Calculated properties

[DFT-HSE06] PtSrTeO₆ (P312): computed min. direct gap = 4.174 eV
[DFT-r2SCAN] Pd₂MgCaSi₂ (P3̄m1), uniaxially strained by +1% along [112̄0], zero transverse strain: DOS within ~0.2 eV of E_F = 0.393 states/eV per atom, energy difference ΔE with respect to the unstrained lattice = 1.133 meV/atom, longitudinal stress in uniaxial tension (+) or compression (−) = 1.864 GPa
[LAK] Mg₃S₂Te (P3̄m1), -2% [112̄0] uniaxial strain: computed E_gap = 0.47 eV
[DFT-r2SCAN] LaFeO3 (P4/mbm): atomic volume = 12.1 A^3/atom; vs measured: LaFeO3 (Pnma): volume = 12.14 Å³/atom (275 K, diffraction)
[DFT (LDA)] Cu₃Nb (Pm3̄m), in the NbRu₃ lattice: average electron speed at the Fermi level = 1.894 10⁵ m/s, spin polarization near E_F = -7.28 %
[DFT-r2SCAN] Sn₂Pb₂HgTe₅ (R3m): DOS within ~0.2 eV of E_F = 0.185 states/eV per atom
[r2SCAN+D3(BJ)] SiS₂ (Pa3̄): energy per atom referenced to the I4/mcm structure = 506.8 meV/atom
[BEEF-vdW] Ga₄As₃N (Pm3̄m): E_f = 0.34 eV atom⁻¹
[PET-OMat-S (machine-learned potential)] NbAg3 (P4/nmm), -0.5% uniaxial strain along [001]: energy difference ΔE with respect to the unstrained lattice = 0.105 meV/atom, longitudinal stress in uniaxial tension (+) or compression (−) = -0.372 GPa
[DFT-PBEsol] Sc4Sn3Ge (Pmm2): E_f = -0.72 eV atom⁻¹
[DFT (LDA)] Zn₃MgS₃Te (P3m1), under +4.5% shear between [0001] and [11̄00]: electron effective mass = 0.15 m_e
[SevenNet-l3i5 (machine-learned potential)] InScN₂ (P3m1): elastic modulus C44 = 59.11 GPa, Hill-averaged Poisson ratio = 0.344, isotropic aggregate V_P = 5.306 km/s, transverse acoustic velocity v_T in polycrystalline form = 2.591 km/s, θ_D from elastic constants = 351.4 K
[DFT (LDA)] MgSnH6 (R-3) (remark: doubtful: it includes the strain energy of another functional's geometry): E_f = 0.08 eV atom⁻¹
[MS-PBEl] Cr₂Ba₃O₈ (R3̄m), (101̄0) biaxial strain, ε = +1.5% (remark: doubtful: the cells may differ in a second way, such as a distortion that only some of them made, so their differences needn't come from the stated change): largest on-site spin moment = 0.896 Bohr magnetons
[DFT-PBEsol] Ir2Rh4Al3Cd3 (Pmmm): incompressibility = 191 GPa
[PET-OMAD-S (machine-learned potential)] Sr8InN4 (R-3m): E_f = -0.56 eV atom⁻¹
[DFT-r2SCAN] Pd3Ni3Ag2AuIn6 (R3): E_f = -0.26 eV atom⁻¹
[DFT-r2SCAN] Al₇Ni₂Co₃Pt₂ (P2/m), under +4.5% shear between [010] and [100]: computed E_gap = 0.00 eV
[TPSS] SnNbZr₂S₈ (P2/m) (remark: doubtful: it includes the strain energy of another functional's geometry): E_f = -1.10 eV atom⁻¹
[rMS-RPBEl] FeNi2Te4 (C2/m): DOS within ~0.2 eV of E_F = 0.708 states/eV per atom, spin polarization near E_F = -14.31 %, largest on-site spin moment = 0.901 Bohr magnetons
[LDA+U] trirutile-type Ta₂NiO₆: magnetic moment per atom = 0.22 Bohr magnetons per atom
[HISS] NpSO₅, two-dimensional structure, isotropic in-plane strain of +1.2%: magnetic moment per atom = 0.14 Bohr magnetons per atom
[DFT-PBEsol] PdMnSb₄ (P2/m), magnetic configuration: parallel: atomic volume = 21.4 A^3/atom
[DFT-PBEsol] HfZnO₃ (Pnma): harmonic mean of the directional hole effective masses = 0.921 m_e, median of the optical transition energies = 7.681 eV